Simulation summary

ZnCuSn2P3Sb (P1, #1)
functional: PET-OMAD-S (machine-learned potential)
bulk modulus: 67 GPa

K3CuAg2C6 (C2/m, #12)
functional: DFT (PBEsol)
remark: doubtful: it relaxed to a cell whose proportions differ from the given one's by over 8%
volume: 23.0 Å³ per atom

zinc-blende indium(III) antimonide, under uniaxial strain of +1.2% in the [110] direction
functional: GAM
remark: without LO-TO splitting
highest zone-center phonon frequency: 154 cm⁻¹
measured: unstrained InSb (F-43m): highest zone-centre phonon = 184.8 cm⁻¹

InAl3N2As2 (Cm, #8)
functional: r2SCAN+D3(BJ)
volume: 16.6 Å³ per atom

NbSi5C6 (P3m1, #156)
functional: PET-OMAD-S (machine-learned potential)
elastic constant C11: 394.6 GPa
elastic constant C12: 90.42 GPa
elastic constant C13: 112.0 GPa
elastic constant C33: 438.3 GPa
elastic constant C44: -63.40 GPa

Ag3PS4 (Pmn21), +1.5% biaxial strain in the (001) plane
functional: CHGNet 0.3.0 (machine-learned potential)
remark: without LO-TO splitting
highest zone-center phonon frequency: 386 cm⁻¹

BeMn3S4 (Cm, #8)
functional: r2SCAN meta-GGA
volume: 19.5 Å³ per atom

K2BiIO6 (Fm-3m, #225)
functional: evGW0@r2SCAN
calculated smallest direct gap: 3.789 eV

SnSiGe4N8 (Pm)
functional: DFT (PBEsol)
bulk modulus: 139 GPa

Si2Al (P4/mmm, #123), cell parameters taken from Ga2Al
functional: SOGGA
remark: doubtful
mean Fermi velocity: 11.03 10⁵ m/s

wurtzite boron nitride, biaxial ε∥ = -1%, (11-20) plane
functional: r2SCAN meta-GGA
lowest optical phonon at the zone centre (negative if imaginary): 487.1 cm⁻¹
mean lattice thermal conductivity at 300 K: 724.4 W/(m K)
lattice thermal conductivity across the c axis at 300 K: 739.0 W/(m K)
lattice thermal conductivity along the c axis at 300 K: 695.0 W/(m K)
mean lattice thermal conductivity at 300 K with a single isotope of each element: 1414 W/(m K)
measured: unstrained BN (P63/mmc): thermal conductivity = 390 W/(m K) (polycrystal, in the basal plane, 295 K, steady state); unstrained BN (cubic, F-43m): thermal conductivity = 6 W/(cm K) (polycrystal); unstrained BN (hexagonal (α-BN), P63/mmc): thermal conductivity = 2.9 W/(m K) (along c)

Cd4MnSe2Te3 (Imm2, #44)
functional: BEEF-vdW
remark: not the ground state
net magnetic moment: 0.50 μB per atom